Simulation summary

Sb2Te3 (I41md)
functional: PBEsol
cell volume per atom: 34 Å3/atom
experiment: Sb2Te3 (R-3m): volume 31.24 Å³/atom (diffraction)

InSnBr3 (C2/m)
functional: PBEsol
remark: doubtful
mean clamped-ion dielectric constant: 6.354
long-wavelength refractive index n<sub>∞</sub> averaged over polarisation directions: 2.521